Calculated properties

Task: estimate the PET-OMat-S (machine-learned potential) result for As substituting for S in Cu2B2SSe3 (C2) (1 in 4).
Answer: ΔE_sub 1.11 eV

In experiments on CuF6Sn (P-1), the volume is 13.44 Å³/atom (diffraction).
Task: estimate the PBEsol result for triclinic CuF6Sn (P-1).
Answer: volume 13.4 Å^3/atom